Calculated properties

BaSr2CaO4 (Cmmm), -2.4% biaxial strain in the (001) plane by PET-OMat-S (machine-learned potential) => strain energy 11.48 meV per atom, mean in-plane stress σ_∥ (positive = tensile) -4.374 GPa
CaSeO4 (No. 141) by r2SCAN+rVV10 => volume per atom 13.5 Å³ per atom
RaPbSO6 (No. 149) by HSE06 => a-axis lattice constant 5.197 Å, lattice parameter c 5.785 Å, crystal density 6.888 g/cc, average nearest-neighbor distance 1.852 Å
SrSiSO6 (No. 149) by BEEF-vdW => formation enthalpy -2.02 eV atom⁻¹
Ti2N (No. 164), in the Hf2N lattice by r²SCAN => lowest zone-center optical phonon frequency (negative if imaginary) 185.0 cm-1, electron-phonon interaction constant lambda 0.718, electron mean free path at 300 K 2.007 nm
Sr3PCl3 (No. 221) by PET-OMAD-S (machine-learned potential) => volume per atom 30.2 Å³ per atom
FeCr2S4 (No. 12), -1.6% (001) biaxial strain by r²SCAN (remark: without LO-TO splitting) => highest optical phonon frequency at Γ 454 cm-1 [measured: unstrained FeCr2S4 (cubic spinel, Fd-3m): highest zone-centre phonon = 380 cm⁻¹ (single crystal, FIR reflectivity)]
CrC (No. 225), -0.8% (110) biaxial strain by PET-OMat-S (machine-learned potential) => lowest zone-center optical phonon frequency (negative if imaginary) 416.2 cm-1